Computed values

[AM05] L21 ZrNi2In: mean atomic volume = 15.1 Å^3/atom
[LAK] TiNb2Ru3 in P4/mmm: mean atomic volume = 16.1 Å^3/atom
[DFT (PBEsol)] ordered YP0.75Sb0.25 in Cmmm: mean atomic volume = 23.6 Å^3/atom
[rVV10] 1T-TaSe2, ε_[1-100] = -2%, uniaxial: mean atomic volume = 22.5 Å^3/atom; vs measured: unstrained TaSe2 (P63/mmc): volume 21.58 Å³/atom (diffraction)
[DFT (r2SCAN)] Pd2SiGe2 in Cm: mean atomic volume = 17.6 Å^3/atom
[DFT (PBEsol)] ordered Hg0.5Zn0.5Se0.5S0.5 in Cc: mean atomic volume = 23.6 Å^3/atom
[hybrid DFT (HSE06)] Al3BSb4 in Pmm2: mean atomic volume = 26.2 Å^3/atom
[DFT (r2SCAN)] SrLaAu2P2 in P-3m1: mean atomic volume = 22.8 Å^3/atom
[DFT-LDA] CaSe2 in C2/c: mean atomic volume = 23.9 Å^3/atom
[PET-MAD-S 1.6 (machine-learned potential)] WRu2Cu in Pmmm: mean atomic volume = 13.7 Å^3/atom
[BEEF-vdW] InBiS in C2/m: mean atomic volume = 33.8 Å^3/atom
[hybrid DFT (HSE06)] NbCoPtSi2 in I-4m2: mean atomic volume = 13.8 Å^3/atom
[vdW-DF2] Ti5Pt3 in P4/mmm: mean atomic volume = 17.1 Å^3/atom
[hybrid DFT (HSE06)] ordered In0.25Ga0.75As0.25Sb0.75 in Cm, external pressure of 6 GPa: mean atomic volume = 21.4 Å^3/atom
[PET-OMat-S (machine-learned potential)] AgInSn2 in P4/mmm: mean atomic volume = 24.9 Å^3/atom
[GFN1-xTB (tight binding)] Ge6SiC in R3m, ε_[0001] = +1%, uniaxial: mean atomic volume = 21.2 Å^3/atom